Experimentally, ScCl3 (R-3) has a volume of 26.11 Å³/atom (293 K, diffraction). At the DFT-PBE level, scandium trichloride (ScCl₃) (space group R-3) shows a V/N of 31.0 Å³ per atom.
Experimentally, AsK3Se11Ta2 (Cc) has a volume of 27.78 Å³/atom (diffraction). At the BLYP level, AsK₃Se₁₁Ta₂ (space group Cc) (remark: it relaxed far from the starting structure) shows a V/N of 33.7 Å³ per atom.
According to optB88-vdW, malayaite (CaO₅SiSn) has a theoretical E_gap of 3.39 eV.
Measurements on CdSnAs2 (I-42d) find a Young's modulus of 75.3 GPa. At the DFT (r2SCAN) level, chalcopyrite cadmium tin diarsenide (space group I-42d) shows a polycrystalline shear modulus G of 25.8 GPa, a polycrystalline Young's modulus E of 66.9 GPa, an isotropic Poisson ratio ν of 0.297, an elastic constant C11 of 77.8 GPa, an elastic constant C12 of 43.5 GPa and an elastic constant C13 of 44.3 GPa.
In experiments on MnTiO3 (R-3), a = 5.136, c = 14.279 Å (ilmenite, ceramic, 300 K, hexagonal setting, powder XRD). According to DFT (r2SCAN), pyrophanite (manganese metatitanate) (space group R-3) has a cell parameter a of 5.117 angstrom and a cell parameter along the c axis of 14.211 angstrom.
In the lab, B4Mn3 (Immm) shows a = 2.96, b = 3.032, c = 12.86 Å (diffraction, on the paper's own axes). At the DFT (LDA) level, B₄Mn₃ (space group Immm) shows a cell parameter a of 2.905 angstrom, a unit cell dimension b of 2.891 angstrom and a cell parameter along the c axis of 12.452 angstrom.
As measured, GeIn2Na2Se6 (Cc) has a band gap of 2.47 eV (monoclinic). At the r²SCAN+D3 level, GeIn₂Na₂Se₆ (space group Cc) shows a theoretical smallest direct gap of 1.86 eV.
Experimentally, Nd3Ni13B2 (P6/mmm) has a = 5.005, c = 10.904 Å (hexagonal, X-ray diffraction). At the vdW-DF-cx level, Nd3Ni13B2 (space group P6/mmm) shows a cell parameter a of 4.967 angstrom and a cell parameter along the c axis of 10.834 angstrom.
According to PBE0, LiBH4 (space group Pnma) has a V/N of 8.7 Å³ per atom.
Experiment gives RbBO2 (R-3c) a volume of 16.12 Å³/atom (293 K, diffraction). According to DFT (r2SCAN), rubidium metaborate (RbBO₂) (space group R-3c) has a V/N of 16.2 Å³ per atom.
In experiments on GaV4S8 (R3m), the ordered moment is 0.3 μB (for V, the larger of two sites' moments, at 1.5 K, by neutron diffraction, on a powder). According to LAK, GaV4S8 (space group F-43m) has a spin magnetic moment μS on the vanadium atom of 1.20 μB.
According to HSE06+D3, vacancy-ordered double perovskite cesium hexabromotellurate(IV) has an enthalpy of formation of -1.22 eV atom⁻¹.
When Mn3O4 (I41/amd) is measured, the formation enthalpy is -1387.8 kJ/mol (298 K). At the B3LYP level, α-manganomanganic oxide shows an enthalpy of formation of -2.14 eV atom⁻¹.
When AgMg (Pm-3m) is measured, the bulk modulus is 64.8 GPa (beta', single crystal, 350 K, from single-crystal elastic constants). According to PBEsol, Reuss's bound at 300 K, on the crystal relaxed again in that, B2 AgMg (space group Pm-3m) has a bulk modulus B0 of 67 GPa.
At the AM05 level, Fe4O5 (space group Cmcm) (remark: in its own antiferromagnetic order) shows a net magnetization of 0.00 Bohr magnetons per atom.
When Y2S3 (P21/m) is measured, the band gap is 2.58 eV (monoclinic). According to hybrid DFT (HSE06), delta-diyttrium trisulfide (structure from r2SCAN relaxation) has a theoretical smallest direct gap of 2.38 eV.
Measurements on TlBr (Pm-3m) find a C44 of 7.57 GPa (cubic, single crystal, 298 K). According to PBE0, CsCl-type TlBr (space group Pm-3m) has an elastic constant C33 of 38.2 GPa, an elastic constant C44 of 6.3 GPa and an elastic constant C66 of 6.3 GPa.
In the lab, NaI (Fm-3m) shows a bulk modulus of 14.9 GPa (single crystal, 298 K, from measured single-crystal elastic constants). According to BLYP, B1 sodium iodide has a bulk modulus B0 of 13 GPa.
Measurements on SrB4O7 (Pmn21) find a formation enthalpy of -3332.6 kJ/mol (orthorhombic, 298 K). At the BEEF-vdW, with its ensemble's spread level, strontium tetraborate (SrB₄O₇) (space group Pmn2₁) shows an enthalpy of formation of -2.58 eV atom⁻¹.
Experiment gives PbTe (Fm-3m) a smallest direct gap of 0.32 eV (rocksalt, 300 K). According to r²SCAN0, rock-salt lead monotelluride (space group Fm-3m) has a theoretical smallest direct gap of 1.93 eV.
Experiment gives Ga2Se3 (Cc) a = 6.661, b = 11.652, c = 6.649 Å (X-ray powder diffraction, on the paper's own axes). At the SCAN level, beta-Ga2Se3 (space group Cc) shows a cell parameter a of 6.717 angstrom, a unit cell dimension b of 11.789 angstrom, a cell parameter along the c axis of 6.682 angstrom and a β angle of 108.61 degrees.
Measurements on Ce2O3 (P321) find a volume of 15.80 Å³/atom (diffraction). According to revPBE, hexagonal dicerium trioxide has a V/N of 15.8 Å³ per atom.
When ZrGeO4 (I41/a) is measured, the volume is 10.41 Å³/atom (diffraction). At the DFT-PBEsol level, ZrGeO4 (space group I41/a) shows a V/N of 10.4 Å³ per atom.
In experiments on BaS5Sn2 (orthorhombic), the band gap is 2.35 eV (single crystal, approximate value). According to LC-ωPBE, BaS₅Sn₂ (space group Pccn) (r2SCAN+rVV10 optimized structure) has a theoretical E_gap of 7.25 eV.